First-principles data

Within HSE, KNaMnF<sub>4</sub> (Amm2, #38) is found to have a net moment of 0.00 μB per atom.
AgTlTeO<sub>3</sub> (Iba2, #45) (+1.12% shear strain between [100] and [010]) was studied in r²SCAN, where its hole mass (harmonic mean over directions) equals 3.554 m_e.
Within GGA-PBEsol, Ta2Zr3MoC6 (P3m1) is found to have a computed band gap of 0.00 eV.
Within GGA-PBE, Na<sub>6</sub>AsBi (P-6m2, #187) is found to have a volume of 28.5 Å³ per atom.
VSiC<sub>2</sub> (P6<sub>3</sub>mc, #186) (at 5 GPa) was studied in PW91, where its computed band gap equals 0.00 eV.
D023 ZrAl<sub>3</sub> (I4/mmm, #139) (at 8 GPa) was studied in EAM (force field), where its volume equals 16.9 Å³ per atom. Measurements on ZrAl3 (I4/mmm) at ambient pressure find a volume of 17.28 Å³/atom (diffraction).
Within DFT-LDA, BiSbSeTe<sub>2</sub> (C2/m, #12) (C2/m order with 56% unlike pairs) is found to have an energy of formation of -0.25 eV per atom.
Pd2InAl3 (Fmm2) (-2% biaxial strain in the (100) plane) was studied in GGA-PBE, where its computed band gap equals 0.00 eV.
ZnAl (Fd-3m, #227) was studied in WC, where its density of states within about 0.2 eV of the Fermi level equals 0.349 states/eV per atom and its mean Fermi velocity equals 13.40 10⁵ m/s.
ZrNb<sub>3</sub>C<sub>2</sub>N<sub>2</sub> (P3m1, #156) was studied in GGA-PBEsol, where its density of states within about 0.4 eV of the Fermi level equals 0.365 states/eV per atom.
NbSn<sub>2</sub> (Fddd, #70) (on the lattice of VSn2) was studied in GGA-PBE, where its mean distance to the nearest neighbour equals 2.804 Å and its mean distance from the Nb site to its 10 nearest neighbours equals 2.836 Å.
Ru2AuGa (P4/mmm) was studied in GGA-PBEsol, where its volume equals 14.4 Å³ per atom.
Rb<sub>2</sub>FBr (P4/mbm, #127) (+1% uniaxial strain along [100], other dimensions held) was studied in WC, where its computed smallest direct gap equals 3.849 eV.
GaAlNP (R3m, #160) (at 4 GPa) was studied in GGA-PBE, where its volume equals 15.4 Å³ per atom.
Within GGA-PBEsol, BaPb<sub>3</sub> (Pm-3m, #221) (on the lattice of CaPb3) (remark: without LO-TO splitting) is found to have a top optical phonon of 133 cm⁻¹.
CoNiAu2Sn4 (P2/m) was studied in DFT-LDA, where its density of states within about 0.2 eV of the Fermi level equals 0.503 states/eV per atom.